{"formula": "Heusler AlPd2Zr", "sg": "Fm-3m, #225", "xc": "RPA@r2SCAN", "formation enthalpy [eV/atom]": -0.8}
{"formula": "AuC2Nb4Si", "sg": "P-6m2, #187", "xc": "TPSS", "mean density of states in a window of roughly ±0.2 eV centred on E_F [states/eV per atom]": 0.544}
{"formula": "Hf3ScTi4As4", "sg": "I4mm", "case": "on the lattice of Hf3ScTi4P4", "xc": "r2SCAN+SOC", "computed energy gap [eV]": 0.0}
{"formula": "BrTeY", "sg": "Pmmn, #59", "case": "-1% equibiaxial strain in (001)", "xc": "HSE06+D3", "lowest optical phonon frequency at Γ (imaginary shown as negative) [cm⁻¹]": 46.10}
{"formula": "TiMo2", "sg": "Cmcm", "xc": "HSE06", "cell volume per atom [Å^3/atom]": 16}
{"formula": "double perovskite Sr2AlTaO6", "sg": "Fm-3m", "case": "-2.4% uniaxial strain along [001]", "xc": "PET-OMat-S (machine-learned potential)", "remark": "without LO-TO splitting", "highest-frequency Γ mode without LO–TO splitting [cm⁻¹]": 854}
{"formula": "Ir7W", "sg": "Fm-3m, #225", "xc": "PBEsol", "Voigt-Reuss-Hill Poisson ratio ν_VRH": 0.238, "v_L (polycrystal) [km s⁻¹]": 5.630, "polycrystalline shear wave velocity [km s⁻¹]": 3.300, "Debye temperature Θ_D from the average sound velocity [K]": 449.9}
{"formula": "LaSiZn", "sg": "P-6m2, #187", "case": "+3% equibiaxial strain in (0001)", "xc": "PET-OMAD-S (machine-learned potential)", "cell volume per atom [Å^3/atom]": 22}
{"formula": "Pb3SrO4", "sg": "Cmmm", "xc": "optB88-vdW", "remark": "doubtful: the gap is so narrow that the bands may be inverted", "conduction-band effective mass [m_0]": 0.11}
{"formula": "As4Mg", "sg": "P2_1/c, #14", "lab value": "As4Mg (P41212): volume 22.91 Å³/atom (diffraction)", "xc": "BEEF-vdW", "cell volume per atom [Å^3/atom]": 24}
{"formula": "AgCa2Sr", "sg": "P4mm, #99", "xc": "TM", "mean density of states in a window of roughly ±0.2 eV centred on E_F [states/eV per atom]": 1.017, "average Fermi velocity [10⁵ m/s]": 3.463}
{"formula": "Mo2S8TiW", "sg": "P-6m2, #187", "xc": "r²SCAN", "remark": "doubtful: it includes the strain energy of another functional's geometry", "formation enthalpy [eV/atom]": -1.1}
{"formula": "Ba2HN2", "sg": "C2/c, #15", "xc": "r²SCAN", "shortest N–neighbor distance in the first coordination shell [Å]": 1.279, "largest N–ligand distance in the first coordination shell [Å]": 1.279}
{"formula": "AsBi2Ga4Sb", "sg": "I-4, #82", "xc": "PBEsol+D3", "remark": "doubtful: it includes the strain energy of another functional's geometry", "formation enthalpy [eV/atom]": -0.1}
{"formula": "BaO2Zn", "sg": "P3_121, #152", "case": "under uniaxial strain of -2.4% in the [0001] direction", "xc": "r²SCAN", "computed energy gap [eV]": 3.0}
{"formula": "KYS2", "sg": "P63/mmc", "case": "on the lattice of RbYS2", "lab value": "KYS2 (R-3m): band gap 4.01 eV (doped, band edge in photoluminescence excitation)", "xc": "HSE06", "computed energy gap [eV]": 3.4}
{"formula": "AlAsGaN", "sg": "R3m, #160", "case": "[0001]–[11-20] shear strain: +2.4%", "xc": "PBEsol", "e-ph coupling constant": 0.382, "mean free path l_e of conduction electrons at 300 K [nm]": 7.167}
{"formula": "C2ScTe2Y3", "sg": "P3m1, #156", "xc": "WC", "mean density of states in a window of roughly ±0.2 eV centred on E_F [states/eV per atom]": 0.191}
{"formula": "CoLaY", "sg": "Immm, #71", "case": "under uniaxial strain of +0.8% in the [100] direction", "xc": "PBEsol", "lowest optical phonon frequency at Γ (imaginary shown as negative) [cm⁻¹]": 55.86}
{"formula": "Cd2HfZn3", "sg": "P4/mmm, #123", "xc": "PBEsol", "mean density of states in a window of roughly ±0.2 eV centred on E_F [states/eV per atom]": 0.302, "G_H [GPa]": 34.51, "VRH-averaged elastic modulus E [GPa]": 91.55, "C11 [GPa]": 116.1, "C12 [GPa]": 81.25, "C13 [GPa]": 74.56}
{"formula": "CuGeInS4", "sg": "I-4, #82", "xc": "HSE06", "computed energy gap [eV]": 2.4}
{"formula": "AsIn2N", "sg": "P4/mmm, #123", "case": "at p = 2 GPa", "xc": "HSE06", "mean density of states in a window of roughly ±0.2 eV centred on E_F [states/eV per atom]": 0.299, "average Fermi velocity [10⁵ m/s]": 5.828}
{"formula": "Ti3WZn2", "sg": "P4/mmm", "xc": "PET-MAD-S 1.6 (machine-learned potential)", "formation enthalpy [eV/atom]": -0.2}
{"formula": "F6HgMgRb2", "sg": "Fm-3m, #225", "xc": "mBEEF", "conduction-band effective mass [m_0]": 0.68}